When Rb2CaMgSb2 in Ima2 is calculated with HSE06, the calculated density is 3.517 g/cc, the average nearest-neighbor distance is 3.256 Å, the cell length a is 10.29 Å, the length of lattice vector b is 10.32 Å and the c is 17.03 Å.

We ran PBEsol on RuPtRhAl in F-43m and found that its calculated density is 12.58 g/cc, its average nearest-neighbor distance is 2.634 Å, its cell length a is 6.082 Å and its average nearest-neighbor distance at the 8-coordinate Rh site is 2.634 Å.

We ran r2SCAN on Sc2InGaO6 in R3 (R3 order with 33% unlike pairs) and found that its calculated density is 5.013 g/cc, its average nearest-neighbor distance is 2.027 Å, its cell length a is 5.310 Å and its c is 30.15 Å.

We ran r2SCAN on Cu2AgSb in P4/mmm and found that its calculated density is 9.196 g/cc, its average nearest-neighbor distance is 2.800 Å, its cell length a is 4.123 Å, its c is 3.789 Å and its average nearest-neighbor distance at the 8-coordinate Cu site is 2.800 Å.

We ran r2SCAN on Ni4AuIn in C2/m and found that its calculated density is 11.55 g/cc, its average nearest-neighbor distance is 2.553 Å, its cell length a is 8.587 Å, its length of lattice vector b is 3.517 Å, its c is 5.488 Å and its angle β between the conventional lattice vectors a and c is 108.5 degrees.

When SrPd2ZnAl in I-4m2 is calculated with r2SCAN, the calculated density is 6.528 g/cc, the average nearest-neighbor distance is 2.690 Å and the average nearest-neighbor distance at the 4-coordinate Zn site is 2.539 Å.

When CdTiWO6 in P-31c is calculated with r2SCAN, the calculated density is 6.666 g/cc, the average nearest-neighbor distance is 1.972 Å, the cell length a is 5.136 Å, the c is 9.600 Å and the average nearest-neighbor distance at the 6-coordinate W site is 1.924 Å.

When L12 VRh3 (+0.8% biaxial strain parallel to (001)) is calculated with r2SCAN, the calculated density is 10.97 g/cc, the average nearest-neighbor distance is 2.673 Å, the shortest V–neighbor distance in the first coordination shell is 2.673 Å, the distance from V to its farthest first-shell neighbor is 2.693 Å and the strain perpendicular to the (001) plane is -0.710 %.

We ran PBEsol on Sc4SbTe3 in Pmmm and found that its calculated density is 5.794 g/cc and its average nearest-neighbor distance is 2.887 Å.

We ran r2SCAN on InCu2Sb in P4/mmm and found that its calculated density is 7.706 g/cc, its average nearest-neighbor distance is 2.694 Å, its cell length a is 3.809 Å, its c is 5.401 Å and its average nearest-neighbor distance at the 6-coordinate Cu site is 2.696 Å.

When TiPt2S2Se4 in Cm is calculated with HSE06+D3, the calculated density is 7.244 g/cc, the average nearest-neighbor distance is 2.420 Å, the cell length a is 18.13 Å, the length of lattice vector b is 3.586 Å, the c is 5.769 Å and the angle β between the conventional lattice vectors a and c is 89.80 degrees.

When Al2TiO5 in Pnnm is calculated with HSE06, the calculated density is 3.235 g/cc, the average nearest-neighbor distance is 1.822 Å, the cell length a is 7.834 Å, the length of lattice vector b is 8.201 Å, the c is 5.812 Å and the average nearest-neighbor distance at the 4-coordinate Ti site is 1.803 Å. In the lab, Al2TiO5 (Cmcm) shows a density of 3.77 g/cm³ (theoretical density).

We ran r2SCAN+D3(BJ) on WReS4 in P-6m2 and found that its calculated density is 7.646 g/cc, its average nearest-neighbor distance is 2.396 Å, its cell length a is 3.207 Å, its c is 12.15 Å and its average nearest-neighbor distance at the 6-coordinate Re site is 2.378 Å.

We ran r2SCAN on CuCo4NiGa2 in R-3m and found that its calculated density is 9.120 g/cc, its average nearest-neighbor distance is 2.438 Å, its cell length a is 4.001 Å, its c is 19.60 Å and its average nearest-neighbor distance at the 8-coordinate Cu site is 2.452 Å.

We ran rev-vdW-DF2 on C2F6Te in P2_1/m and found that its calculated density is 3.299 g/cc, its average nearest-neighbor distance is 1.563 Å, its cell length a is 5.868 Å, its length of lattice vector b is 7.610 Å, its c is 6.060 Å and its angle β between the conventional lattice vectors a and c is 98.84 degrees.

When EuIn2 in Imma is calculated with PBEsol, the calculated density is 7.899 g/cc, the average nearest-neighbor distance is 3.041 Å, the cell length a is 4.952 Å, the length of lattice vector b is 7.580 Å, the c is 8.550 Å and the average nearest-neighbor distance at the 3-coordinate In site is 2.881 Å.

When PbGeAl2F10 in C2 is calculated with PBEsol, the calculated density is 4.558 g/cc, the average nearest-neighbor distance is 1.872 Å, the cell length a is 8.229 Å, the length of lattice vector b is 6.712 Å, the c is 7.312 Å and the angle β between the conventional lattice vectors a and c is 109.1 degrees.

We ran r2SCAN on Pb3MgS4 in Pmm2 and found that its calculated density is 6.336 g/cc, its average nearest-neighbor distance is 2.683 Å, its cell length a is 4.157 Å, its length of lattice vector b is 11.54 Å, its c is 4.228 Å and its average nearest-neighbor distance at the 4-coordinate Mg site is 2.563 Å.

When Sc2RuAu in P4_2/mmc is calculated with r2SCAN, the calculated density is 9.054 g/cc, the average nearest-neighbor distance is 2.813 Å, the cell length a is 6.614 Å and the c is 6.507 Å.

We ran PBEsol on MgZn3S2Se2 in Cmm2 and found that its calculated density is 4.250 g/cc, its average nearest-neighbor distance is 2.380 Å, its cell length a is 7.852 Å, its length of lattice vector b is 7.910 Å, its c is 5.568 Å and its average nearest-neighbor distance at the 4-coordinate Mg site is 2.480 Å.

When Ca6Cr2O in Fm-3m is calculated with r2SCAN (remark: not the ground state), the calculated density is 2.348 g/cc, the average nearest-neighbor distance is 2.671 Å, the cell length a is 10.06 Å and the average nearest-neighbor distance at the 12-coordinate Cr site is 3.560 Å.

When CsFeSb in P4/nmm (at 4 gigapascals) is calculated with PBEsol, the calculated density is 6.742 g/cc, the average nearest-neighbor distance is 2.832 Å, the shortest Cs–neighbor distance in the first coordination shell is 3.471 Å, the distance from Cs to its farthest first-shell neighbor is 3.471 Å and the relative volume variation is -30.14 %.

We ran r2SCAN on Co2TaN3 in C2/m and found that its calculated density is 10.53 g/cc, its average nearest-neighbor distance is 2.046 Å, its cell length a is 5.161 Å, its length of lattice vector b is 8.996 Å, its c is 4.932 Å and its angle β between the conventional lattice vectors a and c is 110.1 degrees.

We ran r2SCAN on CaPdSn2 in Cmcm and found that its calculated density is 6.443 g/cc, its average nearest-neighbor distance is 2.824 Å, its cell length a is 4.428 Å, its length of lattice vector b is 20.19 Å, its c is 4.426 Å and its average nearest-neighbor distance at the 15-coordinate Ca site is 3.562 Å. Experimentally, it has a = 4.427, b = 11.138, c = 7.456 Å (X-ray diffraction, on the paper's own axes).